Simulation summary

| Crystal | Symmetry | System | Theory | Remark | Result | experimental value |
|---|---|---|---|---|---|---|
| CoPd | P3m1, #156 | - | TM | - | density of states within about 0.2 eV of the Fermi level 0.861 states/eV per atom; mean Fermi velocity 3.633 10⁵ m/s; spin polarisation near the Fermi level -59.05 %; largest spin moment on one atom 1.875 μB | CoPd (phase not stated): ordered moment = 2 μB (for Co, neutron diffraction) |
| Ga4BPAs4 | Imm2, #44 | - | GGA-PBEsol | - | volume 20.2 Å³ per atom | - |
| NbCu | P4/nmm, #129 | - | GGA-PBEsol | - | volume 14.9 Å³ per atom | - |
| Mo3Se2S2 | C2/m | - | GGA-PBEsol | - | volume 16.9 Å³ per atom | - |
| HfTiO4 | Cmmm | - | HSE06 | - | elastic Debye temperature 607.4 K | - |
| GePtS3Se | Pm | - | SCAN+rVV10 | - | hole mass (harmonic mean over directions) 0.907 m_e | - |
| MoRh4Cu | I422, #97 | - | GGA-PBEsol | - | reflectance at 589 nm 62.95 %; extinction coefficient at 193 nm 2.355 | - |
| CsHg2GaTe4 | I222 | - | r²SCAN | - | mean electron mass 0.24 electron masses | - |
| Ag2SnGeTe4 | Fmm2, #42 | - | vdW-DF2 | - | energy of formation -0.06 eV per atom | - |
| Sr2CdBi2 | Cmc21 | - | BLYP | doubtful: the gap is so narrow that the bands may be crossed or inverted | calculated band gap 0.14 eV | - |
| Na2BePbP2 | P3m1 | -2% biaxial strain in the (0001) plane | r²SCAN | - | energy relative to the unstrained cell 7.959 meV/atom; mean in-plane stress, positive in tension -2.989 GPa | - |
| delafossite InAgO2 | R-3m | +3.38% shear strain between [1-100] and [11-20] | r²SCAN | - | calculated band gap 0.66 eV | unstrained InAgO2 (α, delafossite, R-3m): band gap = 1.9 eV |
| ordered Ga0.2Al0.8Sb | I-4m2, #119 | - | DSH | - | calculated smallest direct gap 1.603 eV | Ga0.2Al0.8Sb (alloy, F-43m): band gap = 1.49 eV (300 K, cast ingot, p-type 8.6e17 to 2.8e18 cm-3, optical) |
| Sr2SnH8 | C2/m, #12 | - | OFR2 | doubtful: it includes the strain energy of another functional's geometry | energy of formation -0.17 eV per atom | - |
| Te2Se | P-3m1, #164 | - | RPA@r²SCAN | - | energy relative to the P63mc structure 42.87 meV/atom | - |
| La2MgN3 | Immm | - | GGA-PBEsol | without LO-TO splitting | top optical phonon 676 cm⁻¹ | - |
| SrAuAl2Ge | I4mm, #107 | - | mBEEF | - | volume 20.8 Å³ per atom | - |
| Cu6ZnO8 | Fm-3m, #225 | - | SevenNet-l3i5 (machine-learned potential) | - | shear modulus (Hill average) 29.50 GPa; Young's modulus (Hill average) 82.73 GPa; elastic constant C11 191.4 GPa; elastic constant C12 116.2 GPa; elastic constant C44 25.07 GPa; Poisson's ratio (Hill average) 0.402 | - |
| NbRu4Al3 | I4/mmm, #139 | - | HSE06 | doubtful: it includes the strain energy of another functional's geometry | energy of formation -0.88 eV per atom | - |
| Sr4IrAg3 | R-3m, #166 | - | HSE06 | - | lowest optical phonon at the zone centre (negative if imaginary) 43.42 cm⁻¹ | - |
| Ag2SbGaSe4 | Ama2, #40 | - | r²SCAN | - | energy of formation -0.26 eV per atom | - |
| Ti15Ru | Pm-3m, #221 | - | PET-OMat-S (machine-learned potential) | - | bulk modulus 101 GPa | - |
| HfZrSiO6 | P3m1 | on the lattice of HfZrTiO6 | HSEsol | - | calculated smallest direct gap 3.843 eV | - |
| Ru7Co | Fm-3m, #225 | -1.6% biaxial strain in the (001) plane | LDA | - | density of states within about 0.2 eV of the Fermi level 1.002 states/eV per atom; energy relative to the unstrained cell 12.64 meV/atom; mean in-plane stress, positive in tension -9.884 GPa | - |
| C12H7NO3 | P-1, #2 | - | rVV10 | - | volume 9.6 Å³ per atom | volume = 10.20 Å³/atom (293 K, diffraction) |
| Sr5Co2TaO10 | P1, #1 | - | PBE+U | - | energy of formation -2.76 eV per atom | - |
| B2SbAs | Cm | +3% uniaxial strain along [100] | HSE06 | - | volume 16.0 Å³ per atom | - |
| Co3CuInSb | P3m1, #156 | - | AM05 | - | energy of formation 0.07 eV per atom | - |
| CO2 | P42/mnm, #136 | at 1 GPa | r²SCAN | - | calculated smallest direct gap 7.719 eV | - |
| Ti3ZrNb2GeSi2 | Amm2 | - | PET-MAD-S 1.6 (machine-learned potential) | without LO-TO splitting | top optical phonon 394 cm⁻¹ | - |
| C2N2Te3 | Pnma | at 2 GPa | DD-RSH-CAM | - | calculated band gap 2.60 eV | - |
| NbMo | Pm-3m, #221 | - | GGA-PBEsol | - | elastic constant C44 66.51 GPa; Poisson's ratio (Hill average) 0.332; longitudinal speed of sound in a polycrystal 6.032 km/s; transverse speed of sound in a polycrystal 3.024 km/s; elastic Debye temperature 398.3 K | Nb0.5Mo0.5 (alloy, bcc, Im-3m): Debye temperature = 380 K (calorimetric) |